r²SCAN predicts that LiSbO3 in R3c has a shear elastic modulus of 111 GPa and a modulus of elasticity of 268 GPa.
r²SCAN+rVV10 predicts that Li2CdI4 in Pnma has a shear elastic modulus of 9 GPa and a modulus of elasticity of 22 GPa.
r²SCAN+rVV10 predicts that Mg2Al2Te5 in P-3m1 has a shear elastic modulus of 18 GPa and a modulus of elasticity of 45 GPa.
r²SCAN+rVV10 predicts that Tb7Cu3Te12 in P1 has a shear elastic modulus of 23 GPa and a modulus of elasticity of 59 GPa.
PBEsol gives LiY6Ni2 in Immm a shear elastic modulus of 16 GPa and a modulus of elasticity of 44 GPa.
r²SCAN+U predicts that NdFeO3 in Pnma has a shear elastic modulus of 86 GPa and a modulus of elasticity of 222 GPa.
r²SCAN predicts that WRu7 in P-6m2 has a shear elastic modulus of 199 GPa and a modulus of elasticity of 498 GPa.
r²SCAN gives Ti2ReTc in Fm-3m a shear elastic modulus of 77 GPa and a modulus of elasticity of 208 GPa.
r²SCAN predicts that rock-salt LaAs in Fm-3m has a shear elastic modulus of 44 GPa and a modulus of elasticity of 109 GPa.
r²SCAN predicts that alpha-Ti3AlC2 has a shear elastic modulus of 139 GPa and a modulus of elasticity of 326 GPa. Experimentally, it has a shear modulus of 124 GPa (295 K, pulse-echo ultrasound) and a Young's modulus of 300 GPa (312 MAX phase).
r²SCAN gives Sc4SnS2 in Cmcm a shear elastic modulus of 45 GPa and a modulus of elasticity of 116 GPa.
r²SCAN gives Rh4Cu in R-3m a shear elastic modulus of 129 GPa and a modulus of elasticity of 332 GPa.